Computed values

Compound; Symmetry; System; Functional; Remark; Result; expt.
B2AsBi; P-4m2; on the lattice of B2AsSb; MS2; -; calculated E_gap 0.56 eV; -
tetragonal TaPdRhAl; I4/mmm, no. 139; -; r2SCAN; -; "mass density 11.81 g/cm^3; mean nearest-neighbour (NN) spacing 2.632 Å; a 4.047 Å; unit-cell parameter c 14.32 Å; average bond length from Rh to its 13 closest atoms 2.790 Å; average bond length from Pd to its 13 closest atoms 2.792 Å"; -
monoclinic GaTe; C2/m, no. 12; -; r2SCAN+D3(BJ); -; "a 17.60 Å; b lattice parameter 4.088 Å; unit-cell parameter c 10.55 Å; mass density 5.374 g/cm^3; mean nearest-neighbour (NN) spacing 2.539 Å; cell angle beta (conventional cell) 105.4 degrees"; a = 17.404, b = 4.077, c = 10.456 Å (on the paper's own axes), density = 5.44 g/cm³ (monoclinic)
monoclinic NaAsS2; C2/c, no. 15; -; r2SCAN; -; atomic volume 22.6 Å^3/atom; NaAsS2 (P21/c): volume = 23.00 Å³/atom (diffraction)
cubic CaF2; Fm-3m, no. 225; -; LDA; -; atomic volume 12.9 Å^3/atom; volume = 13.59 Å³/atom (298 K, diffraction)
orthorhombic ordered Ga0.5Al0.5P; Pmm2, no. 25; -; PBEsol; -; atomic volume 20.3 Å^3/atom; -
monoclinic In2Al2N3P; Cm, no. 8; -; r2SCAN; -; "shortest P–neighbor distance in the first coordination shell 2.268 Å; distance from P to its farthest first-shell neighbor 2.406 Å"; -
trigonal IrCu2Al3; P-3m1, no. 164; -; PBEsol; -; formation enthalpy -0.48 eV atom⁻¹; -
triclinic Mg4Cd2TeSe5; P1, no. 1; uniaxial strain ∥ [001]: +1%; HSE06; -; calculated E_gap 2.64 eV; -
orthorhombic Al2Ga2N2PAs; Fmm2, no. 42; -; PBEsol; -; formation enthalpy -0.43 eV atom⁻¹; -
trigonal HfSnSSe3; P3m1, no. 156; P = 2 GPa; CAM-B3LYP; -; calculated Eg (direct) 4.697 eV; -
rhombohedral ZrNbC2; R-3m, no. 166; -; HSE06; -; "D(E) averaged from about 0.2 eV below to about 0.2 eV above EF 0.267 states/eV per atom; mean carrier speed at the Fermi energy 7.670 10⁵ m/s"; -
MgCdSSe; Pmm2; at 0.5 GPa; vdW-DF-cx; -; atomic volume 25.8 Å^3/atom; -
trigonal TaSi2C3; P3m1, no. 156; under uniaxial strain of +2% in the [0001] direction, other dimensions fixed; MACE-MPA-0 (machine-learned potential); -; "E_strain 5.434 meV per atom; σ (uniaxial, tension positive) 7.346 GPa"; -
tetragonal MgLi2SnS4; I-42m, no. 121; -; PBEsol; -; compression modulus 40 GPa; -
tetragonal ordered Ag2LiIn0.5Ga0.5; P4/mmm, no. 123; -; r2SCAN; -; atomic volume 16.7 Å^3/atom; -
orthorhombic Li3Cl2At; Imm2, no. 44; -1.2% (001) biaxial strain; r2SCAN; -; "wavenumber of the lowest-lying optical phonon at the Brillouin zone centre (negative if imaginary) 57.69 1/cm; relative permittivity εr (electronic contribution, averaged over directions) 2.904; direction-averaged n(0) 1.704"; -
cubic Cu6MgAl; Fm-3m, no. 225; -; PET-OMat-S (machine-learned potential); -; atomic volume 12.8 Å^3/atom; -
CsLiGeF6; P312; -; r2SCAN; -; εs 5.2; -
monoclinic ordered Cs1.5Rb0.5AuP; Pm, no. 6; -; PBEsol; -; atomic volume 32.6 Å^3/atom; -
monoclinic CrGaV2O8; C2/m, no. 12; -; PBEsol; -; calculated E_gap 0.99 eV; -
cubic Na2TiTeO6; Fm-3m, no. 225; -; PBEsol; -; compression modulus 173 GPa; -
tetragonal CdCN2; I-42d, no. 122; +0.75% (100) biaxial strain; PBEsol; -; "E_strain 0.366 meV per atom; average in-plane stress (σxx + σyy)/2 (tensile > 0) 0.477 GPa"; -
trigonal CrGa2Se4; P-3m1, no. 164; -; rVV10; without LO-TO splitting; highest Γ-point phonon frequency 245 1/cm; -
tetragonal Cs2MoOF5; I4mm, no. 107; -3.6% (001) biaxial strain; HSE06; -; net magnetization 0.11 μ_B/atom; -
V5Ag; P2/m; -; rMS-RPBEl; -; D(E) averaged from about 0.4 eV below to about 0.4 eV above EF 1.004 states/eV per atom; -
hexagonal Ti3ZnN2; P63/mmc, no. 194; -; PET-MAD-S 1.6 (machine-learned potential); -; "VRH shear modulus G 96.75 GPa; VRH Young's modulus 241.8 GPa; second-order elastic constant C11 325.5 GPa; second-order elastic constant C12 96.96 GPa; second-order elastic constant C13 105.0 GPa; second-order elastic constant C33 210.5 GPa"; -
tetragonal ordered AlP0.2As0.8; I-4m2, no. 119; -; r2SCAN+D3(BJ); -; atomic volume 22.1 Å^3/atom; -
Mg3Sc3Cu2; P-62m; -; PET-OMat-S (machine-learned potential); -; formation enthalpy -0.13 eV atom⁻¹; -
Ni2SiO4; Fd-3m; -0.8% biaxial strain in the (110) plane; r2SCAN; -; "largest on-site spin moment 1.681 μ_B; E_strain 1.461 meV per atom; average in-plane stress (σxx + σyy)/2 (tensile > 0) -3.177 GPa"; Ni2SiO4 (Pnma): ordered moment = 2.08 μB (for Ni, the larger of two sites' moments, at 2 K, by neutron diffraction, on a powder)
tetragonal IrCo2Al3; P4/mmm, no. 123; -; PBEsol+DMFT; -; "maximum dynamically screened moment of a d shell in the paramagnetic state 0.203 μ_B; maximum equal-time d-shell moment 1.334 μ_B; quasiparticle mass enhancement factor m*/mb 1.451"; -
Mo5RhAl2; P-4m2; -; HISS; -; D(E) averaged from about 0.2 eV below to about 0.2 eV above EF 0.536 states/eV per atom; -